Computed values

Formula, Symmetry, Case, Method, Remark, Result, expt.
Mo₂Ti₂C₃, #160, "neutral Mo(Ti) center (site 2 of 2), 28 atoms per supercell", DFT-LDA, -, electronic density of states near the Fermi level (within about 0.4 eV) 0.492 states/eV per atom, -
NbSi2C3, P3m1, "neutral Si vacancy (site 2 of 2), 24-atom cell", SCAN, -, electronic density of states near the Fermi level (within about 0.4 eV) 0.242 states/eV per atom, -
Al₃Pt₂Nb, #26, "Pd(Pt) center (9-fold site), dopant: Pd, 12.5%", GGA-PBE, -, electronic density of states near the Fermi level (within about 0.4 eV) 0.464 states/eV per atom, -
In₃P₂As, #164, -, GGA-PBEsol, -, electronic density of states near the Fermi level (within about 0.4 eV) 0.438 states/eV per atom, -
TaNbSeSTe2, P3m1, "N substituting for S (next to 3 Nb), 1 in 6", optB88-vdW, -, electronic density of states near the Fermi level (within about 0.4 eV) 0.718 states/eV per atom, -
GeSi₇, #146, "neutral Geᵢ center, 32 atoms per supercell", r2SCAN+rVV10, -, electronic density of states near the Fermi level (within about 0.4 eV) 0.191 states/eV per atom, -
AgTaS3, Cmcm, "P substituting for S (4-fold site), 16.7% P", r²SCAN, doubtful, electronic density of states near the Fermi level (within about 0.4 eV) 0.243 states/eV per atom, -
NaMg4Sc, F-43m, "neutral Sc antisite on the Na site, supercell size: 24 atoms", GGA-PBEsol, -, electronic density of states near the Fermi level (within about 0.4 eV) 0.863 states/eV per atom, -
Zr2TiPdSi4, Pm, "Ga substituting for Si (site 2 of 4), 12.5% Ga", RPBE, -, electronic density of states near the Fermi level (within about 0.4 eV) 0.550 states/eV per atom, -
TiHfSe₄, #164, -, LDA (VWN), -, electronic density of states near the Fermi level (within about 0.4 eV) 0.306 states/eV per atom, -
NiCo₂Pt, #156, -, SCAN, -, electronic density of states near the Fermi level (within about 0.4 eV) 0.755 states/eV per atom; degree of spin polarisation around EF -61.04 %; maximum local spin moment 1.981 Bohr magnetons, -
Ti₂ZrN₃, #164, "neutral Zr(Ti) center, 24 atoms per supercell", WC, -, electronic density of states near the Fermi level (within about 0.4 eV) 0.369 states/eV per atom, -
PbSn₃Si₄C₅Ge₃, #6, -, DFT-LDA, -, electronic density of states near the Fermi level (within about 0.4 eV) 0.174 states/eV per atom, -
ZrHfSe₂Te₂, #6, -, rev-vdW-DF2, -, electronic density of states near the Fermi level (within about 0.4 eV) 0.232 states/eV per atom, -
SrCaCu2O4, P4/mmm, "neutral O vacancy, 32-atom cell", GGA-PBEsol, -, electronic density of states near the Fermi level (within about 0.4 eV) 0.180 states/eV per atom, -
NbSiC₂, #156, -, GGA-PBE, "doubtful: the average over energy may be far from the value at the Fermi level itself, and can even change the other way", electronic density of states near the Fermi level (within about 0.4 eV) 0.245 states/eV per atom, -
Pd₄TeSe₇, #156, -, GGA-PBE, -, electronic density of states near the Fermi level (within about 0.4 eV) 0.399 states/eV per atom, -
MoSi₂C₃, #156, "neutral v(Mo) center (site 1 of 2), 48 atoms per supercell", GGA-PBEsol, -, electronic density of states near the Fermi level (within about 0.4 eV) 0.237 states/eV per atom, -
pyrite-type SiAs2, Pa-3, "Se substituting for As, 1 in 16", rev-vdW-DF2, -, electronic density of states near the Fermi level (within about 0.4 eV) 0.213 states/eV per atom, -
VWS₂Se₂, #187, "Sb(S) center, 1 of 8 replaced", DFT-LDA, -, electronic density of states near the Fermi level (within about 0.4 eV) 0.533 states/eV per atom; degree of spin polarisation around EF -1.33 %; net spin magnetisation per cell 0.410 Bohr magnetons; maximum local spin moment 0.110 Bohr magnetons, -
CuZrTa, #107, "neutral v(Zr) center, 27 atoms per supercell", GGA-PBEsol, -, electronic density of states near the Fermi level (within about 0.4 eV) 0.900 states/eV per atom, -
HfTiCN, #119, "vanadium replacing Ti, 1 of 8 replaced", r²SCAN, -, electronic density of states near the Fermi level (within about 0.4 eV) 0.290 states/eV per atom, -
AlMg, #10, "Li(Mg) center (13-fold site), dopant: Li, 8.33%", GGA-PBEsol, -, electronic density of states near the Fermi level (within about 0.4 eV) 0.400 states/eV per atom, -
MoW₂GeSi₅, #107, "neutral Mo(Si) center (site 3 of 5), 36 atoms per supercell", r²SCAN, -, electronic density of states near the Fermi level (within about 0.4 eV) 0.253 states/eV per atom, -
tantalum disulfide, -, 2D form, GGA-PBEsol, doubtful, electronic density of states near the Fermi level (within about 0.4 eV) 0.598 states/eV per atom, -
Li, Fm-3m, -, WC, -, electronic density of states near the Fermi level (within about 0.4 eV) 0.491 states/eV per atom; orientationally averaged unscreened plasma frequency 6.684 eV; (ρλ)_avg over directions 9.310 10⁻¹⁶ Ω m², Li (Im-3m): plasma energy 6.4 eV (by fitting optical data)
Zr₄CN₃, #12, "neutral v(Zr) center (next to 2 C and 4 N), 32 atoms per supercell", r²SCAN, -, electronic density of states near the Fermi level (within about 0.4 eV) 0.252 states/eV per atom, -
tantalum diselenide, -, "Cl(Se) center in a sheet, dopant: Cl, 12.5%", GGA-PBEsol, -, electronic density of states near the Fermi level (within about 0.4 eV) 0.484 states/eV per atom, -
NbTa₃Hf₂C₆, #10, "Mo(Ta) center (site 1 of 2), 1 of 6 replaced", GGA-PBEsol, -, electronic density of states near the Fermi level (within about 0.4 eV) 0.320 states/eV per atom, -
Al₂CuAg₂, #71, "neutral v(Cu) center, 35 atoms per supercell", GGA-PBE, -, electronic density of states near the Fermi level (within about 0.4 eV) 0.317 states/eV per atom, -
Ti₅HfN₆, #12, -, GGA-PBE, -, electronic density of states near the Fermi level (within about 0.4 eV) 0.410 states/eV per atom, -
InMn₃C, #221, -, DFT-LDA, -, electronic density of states near the Fermi level (within about 0.4 eV) 1.016 states/eV per atom; degree of spin polarisation around EF -25.26 %; maximum local spin moment 1.252 Bohr magnetons, -